A two-dimensional structure of 1T-VS2 (#164) (number of layers: 4) was studied in DFT (r2SCAN), where its WF equals 5.6 eV.

Within r2SCAN+rVV10, ReSSe (P-3m1) (remark: doubtful: it includes the strain energy of another functional's geometry) is found to have an E_f of -0.2 eV per atom.

the Mg3 S1 Se2 (11-20) surface (#156) (film 6.2 angstroms in thickness) was studied in DFT (PBE), where its electron affinity χ equals 3.3 eV.

Within DFT (r2SCAN), the Cl6 Na3 Y1 (11-20) surface (#148) (film 7.0 angstroms in thickness) (remark: doubtful: it includes the strain energy of another functional's geometry) is found to have a surface formation energy of 0.3 J/m².

Ag3 In1 (#12) was studied in DFT (PBE), where its shortest interatomic contact equals 2.878 angstrom.

Within hybrid DFT (HSE06), Cd3 O4 Zn1 (#215) is found to have a calculated bandgap energy of 1.2 eV. Experiment gives Cd3 O4 Zn1 (alloy, Fm-3m) an optical gap of 2.8 eV.

In substituting for Si (site 3 of 3) in Ge3Si (P3m1) (1 in 9) was studied in revPBE, where its calculated energy separation between the highest filled and lowest empty states equals 0.000 eV.

A substitutional lead impurity at the germanium site in Ca1 Ge2 Pd2 (#139) (1-in-10 replacement) was studied in SCAN, where its density of states within about 0.4 eV of the Fermi energy equals 0.431 states/eV per atom.